DFT results

| Formula | Space group | System | Theory | Remark | Computed smallest direct gap [eV] | observed |
|---|---|---|---|---|---|---|
| Ge2HfTiO6 | P4/mmm | on the lattice of Sn2HfTiO6 | PBEsol+U | - | 1.542 | - |
| Sn2ZrPb3O9 | P4mm | - | HSE06 | - | 3.870 | - |
| BiCu2SbS4 | P2_1/m | - | PBE+D4 | - | 0.762 | - |
| AlGaBN3 | Cm | at 4 GPa | r2SCAN+D3(BJ) | - | 2.868 | - |
| silver monohydride | P6_3mc | - | rSCAN | - | 2.444 | - |
| boron monoarsenide | - | isolated sheet | HSE06 | - | 1.174 | - |
| AlIn2Sb3 | P3m1 | - | PBE+D3(BJ) | doubtful: the gap is so narrow that the bands may be crossed or inverted | 0.105 | - |
| wurtzite indium monophosphide | - | - | GW (G0W0 from PBE) | - | 1.065 | InP (P63mc): band gap 1.42 eV (nanostructure, 300 K, photoluminescence) |
| defect chalcopyrite Al2CdTe4 | - | -1% uniaxial strain along [100] | PBE+D3 | - | 1.840 | - |
| Cs2NaInF6 | Fm-3m | - | PBE0@PBE | - | 8.287 | - |
| Li2HOI | Pnma | - | HSE06@PBE | - | 5.487 | - |
| bismuth oxyselenide | I4/mmm | +2.4% biaxial strain in the (110) plane | HSE06@PBE | - | 1.985 | - |